Computed values

Q: What does PET-OMat-S (machine-learned potential) give for GaMg2N4P (space group Pmn2_1)?
A: The enthalpy of formation is -0.85 eV per atom.

Q: What does PBEsol+D3(BJ) give for Ca6Ge2O (space group Fm-3m)?
A: The theoretical direct gap Eg,dir is 0.323 eV.

Task: estimate the HSE06 result for ordered Cd0.75Hg0.25Se (space group R3m) (cell parameters taken from Cd3HgS4) (remark: without LO-TO splitting).
Answer: maximum zone-center phonon frequency (no LO-TO splitting) 230 cm-1

Q: What does PBEsol give for rock-salt scandium monosulphide (ε_[110] = +2.4%, uniaxial)?
A: The V/N is 17.2 Å3/atom.
Experimentally, unstrained ScS (Fm-3m) has a volume of 17.23 Å³/atom (diffraction).